Computed values

half-Heusler TaFeSb (F-43m)
functional: DFT-PBEsol
elastic constant C44: 80.89 GPa
Voigt-Reuss-Hill Poisson ratio ν_VRH: 0.287
polycrystalline longitudinal sound velocity: 5.243 km s⁻¹
shear sound speed (polycrystalline): 2.865 km s⁻¹
θ_D from elastic constants: 369.8 K

NaCl-type strontium sulphide, (001) plane strained biaxially by -1.5%
functional: PBEsol on HSE06 bands + spin-orbit coupling
directionally averaged electron mobility at 300 K: 60.81 cm² V⁻¹ s⁻¹
300 K electron mobility averaged within the strain plane: 60.07 cm² V⁻¹ s⁻¹
μ_e at 300 K (⊥ strained plane): 62.28 cm² V⁻¹ s⁻¹

diamond cubic Si (Fd-3m)
functional: DFT-PBEsol
remark: without LO-TO splitting
highest-frequency Γ mode without LO–TO splitting: 509 1/cm
experiment: highest zone-centre phonon 520.2 cm⁻¹ (diamond, single crystal, 298 K, Raman scattering)

ordered CaSe0.25S0.75 (Pm-3m, cubic)
functional: HSE06@PBE
calculated band gap E_g: 3.37 eV

cubic strontium difluoride (Fm-3m, cubic)
functional: DFT-PBE
calculated band gap E_g: 6.76 eV

PdSb (P63/mmc), on the lattice of NiSb
functional: DFT-PBEsol
N(E) within ~0.2 eV of E_F: 0.356 states/eV per atom
average Fermi velocity: 8.367 10⁵ m/s

Sn3STe2 (P-3m1, trigonal)
functional: PET-OMAD-S (machine-learned potential)
average volume per atom: 28.3 Å³ per atom

TiSi3C4 (P-4m2)
functional: DFT (r2SCAN)
remark: doubtful
conduction-band effective mass: 0.38 mₑ

AlWZrC (P6_3mc, hexagonal)
functional: DFT-PBE
E_form: -0.41 eV per atom

3C-carborundum (F-43m, cubic), under uniaxial strain of -2% in the [110] direction
functional: revPBE+D3(BJ)
average volume per atom: 10.0 Å³ per atom
experiment: unstrained SiC (F-43m): volume 10.35 Å³/atom (diffraction)

zinc-blende GaSb (F-43m), -1.2% biaxial strain in the (001) plane
functional: PET-MAD-S 1.6 (machine-learned potential)
strain energy: 1.930 meV per atom
mean in-plane stress σ_∥ (positive = tensile): -0.921 GPa

carbon (R-3m, rhombohedral), (0001) plane strained biaxially by -4.5%
functional: hybrid DFT (HSE06)
calculated band gap E_g: 0.00 eV
experiment: unstrained C (diamond, Fd-3m): band gap 5.6 eV

ScInN2 (R3m)
functional: DFT-PBEsol
elastic constant C33: 228.2 GPa
elastic constant C44: 35.12 GPa
Voigt-Reuss-Hill Poisson ratio ν_VRH: 0.354
polycrystalline longitudinal sound velocity: 6.211 km s⁻¹
shear sound speed (polycrystalline): 2.954 km s⁻¹
θ_D from elastic constants: 402.7 K

rock salt tantalum monocarbide, 10 GPa
functional: DFT (r2SCAN)
electrical resistivity at 300 K: 16.5 μΩ cm
experiment: TaC (cubic (A1), Fm-3m) at ambient pressure: resistivity 25 μΩ cm

Mo3Ru2Al (P4/mmm), on the lattice of Ta3Ru2Al
functional: DFT-PBEsol
N(E) within ~0.2 eV of E_F: 1.093 states/eV per atom
direction-averaged Drude plasma frequency: 4.509 eV
in-plane Drude plasma frequency: 5.306 eV
Drude ħω_p (c-axis component): 2.167 eV
ρ_0λ averaged over transport directions: 8.817 10⁻¹⁶ Ω m²
product of resistivity and electron mean free path in the ab plane: 6.322 10⁻¹⁶ Ω m²

full-Heusler SnNi2Ti
functional: WC
N(E) within ~0.2 eV of E_F: 0.653 states/eV per atom
average Fermi velocity: 3.140 10⁵ m/s